CuGa$_5$Te$_8$ (copper gallium telluride) (P$\bar{4}$2m) by HSE06 hybrid DFT => calculated widest gap in the density of states around E$_F$ 1.023 eV, calculated ε(lowest unoccupied) − ε(highest occupied) 1.023 eV
Br1 I2 K1 Sr1 (Cmcm), S atom occupying a Br lattice site, 25% S by HISS => calculated widest gap in the density of states around E$_F$ 2.707 eV, calculated ε(lowest unoccupied) − ε(highest occupied) 2.440 eV, net μ$_{spin}$ per cell 1 μ_B, largest local spin magnetic moment μ$_{spin}$ 0.807 μ_B
Al5N3O3 (Pmm2), P substituting for O (2-fold site), 1 in 12 by DFT-LDA (remark: doubtful) => calculated widest gap in the density of states around E$_F$ 0.974 eV
Ag3NbSe2Te2 (Cmm2), Pb substituting for Ag (site 2 of 2), 1 in 12 by r2SCAN meta-GGA => calculated widest gap in the density of states around E$_F$ 1.048 eV, calculated ε(lowest unoccupied) − ε(highest occupied) 0.022 eV
CsRb$_2$IrO$_4$ (cesium rubidium iridium oxide) (I$\bar{4}$m2) by evGW0@r2SCAN (remark: doubtful) => calculated widest gap in the density of states around E$_F$ 2.500 eV
Rb$_2$Ni$_3$S$_4$ (rubidium nickel sulfide) (Fmmm) by GW (G0W0@PBEsol) => calculated widest gap in the density of states around E$_F$ 1.661 eV, calculated ε(lowest unoccupied) − ε(highest occupied) 1.661 eV
Ta2RuNiSn2 (I-42d), Co substituting for Ru, 1 in 4 by HSE06 hybrid DFT => calculated widest gap in the density of states around E$_F$ 0.588 eV, calculated ε(lowest unoccupied) − ε(highest occupied) 0.000 eV
calciotantite (CaTa$_4$O$_{11}$), vanadium atom occupying a Ta lattice site (site 2 of 2), 1 in 8 by r2SCAN0 => calculated widest gap in the density of states around E$_F$ 4.723 eV, calculated ε(lowest unoccupied) − ε(highest occupied) 4.723 eV; vs experiment: undoped CaTa4O11 (P6322): band gap 4.5 eV (optical transmission)
LiUO3 (R3c), Na substituting for Li, 1 in 8 by M05-2X (remark: doubtful) => calculated widest gap in the density of states around E$_F$ 7.909 eV
CsCuZnSe2 (Cmme), S substituting for Se, 12.5% S by evGW@r2SCAN (remark: doubtful: the step to a band edge, which was taken from another method's bands, may not hold here) => calculated widest gap in the density of states around E$_F$ 3.480 eV, calculated ε(lowest unoccupied) − ε(highest occupied) 3.480 eV
Bi2 O2 Te1 (I4/mmm) by HSE06 hybrid DFT => calculated widest gap in the density of states around E$_F$ 0.285 eV, calculated ε(lowest unoccupied) − ε(highest occupied) 0.285 eV
MgCd$_2$Zn$_3$Se$_6$ (magnesium cadmium zinc selenide) (Cm), Au atom occupying a Cd lattice site (site 2 of 2), 1 in 6 by DFT (PBEsol) => calculated widest gap in the density of states around E$_F$ 0.743 eV, calculated ε(lowest unoccupied) − ε(highest occupied) 0.000 eV
scheelite-type ScVO$_4$ (I4$_1$/a), La atom occupying a vanadium lattice site, 1 in 8 by DFT (PBEsol) => calculated widest gap in the density of states around E$_F$ 1.969 eV, calculated ε(lowest unoccupied) − ε(highest occupied) 0.000 eV; vs experiment: undoped ScVO4 (I41/amd): optical gap 3.49 eV (77 K, lowest band of the luminescence excitation spectrum)
Al4 C1 O4 (Cmc2$_1$), Nb atom occupying an Al lattice site (site 3 of 3), 12.5% Nb by HSE06 hybrid DFT => calculated widest gap in the density of states around E$_F$ 2.005 eV, calculated ε(lowest unoccupied) − ε(highest occupied) 1.712 eV, net μ$_{spin}$ per cell 2 μ_B
Sr$_4$SnO$_6$ (strontium tin oxide) (R$\bar{3}$c) by DFT-LDA => calculated widest gap in the density of states around E$_F$ 3.009 eV, calculated ε(lowest unoccupied) − ε(highest occupied) 3.009 eV
RaGa$_2$Br$_6$ (radium gallium bromide), 2D sheet by HSE06 hybrid DFT => calculated widest gap in the density of states around E$_F$ 4.495 eV, calculated ε(lowest unoccupied) − ε(highest occupied) 4.495 eV
Lu2Ge2O7 (C2/m), neutral Ge vacancy, 33-atom cell by HSE06 hybrid DFT (remark: doubtful) => calculated widest gap in the density of states around E$_F$ 2.880 eV
In$_5$GaN$_6$ (indium gallium nitride) (R3), neutral N vacancy (site 3 of 4), 24-atom cell by r2SCAN meta-GGA => calculated widest gap in the density of states around E$_F$ 0.983 eV, calculated ε(lowest unoccupied) − ε(highest occupied) 0.000 eV
Ag1 Cu1 Hg1 Se4 Si1 (I$\bar{4}$) by HISS => calculated widest gap in the density of states around E$_F$ 1.405 eV, calculated ε(lowest unoccupied) − ε(highest occupied) 1.405 eV
B2 O6 Sn1 Ti1 (R$\bar{3}$), neutral B vacancy, 40-atom cell by HSE06 hybrid DFT => calculated widest gap in the density of states around E$_F$ 1.060 eV, calculated ε(lowest unoccupied) − ε(highest occupied) 0.000 eV
Al2 As1 Cu1 Se2 (I$\bar{4}$m2), Sb atom occupying a Se lattice site, 1 in 10 by AK13 => calculated widest gap in the density of states around E$_F$ 1.271 eV, calculated ε(lowest unoccupied) − ε(highest occupied) 0.386 eV
Ba2 O6 Sb1 Tb1 (Fm$\bar{3}$m) by r2SCANh (remark: doubtful) => calculated widest gap in the density of states around E$_F$ 3.523 eV
Ge1 N8 Si3 Sn2 (C2/m), Pb atom occupying a Ge lattice site, 1 in 4 by r2SCAN+rVV10 => calculated widest gap in the density of states around E$_F$ 1.309 eV, calculated ε(lowest unoccupied) − ε(highest occupied) 1.309 eV
Nb-Pt-Sn compound Nb$_4$Pt$_5$Sn$_5$ (P1), Zn atom occupying a Pt lattice site (7-fold site), 1 in 10 by DSH (remark: doubtful: the moment doesn't fit the electron count, so bands are partly filled on this k-mesh) => calculated widest gap in the density of states around E$_F$ 0.426 eV, calculated ε(lowest unoccupied) − ε(highest occupied) 0.000 eV, net μ$_{spin}$ per cell 1 μ_B, largest local spin magnetic moment μ$_{spin}$ 0.539 μ_B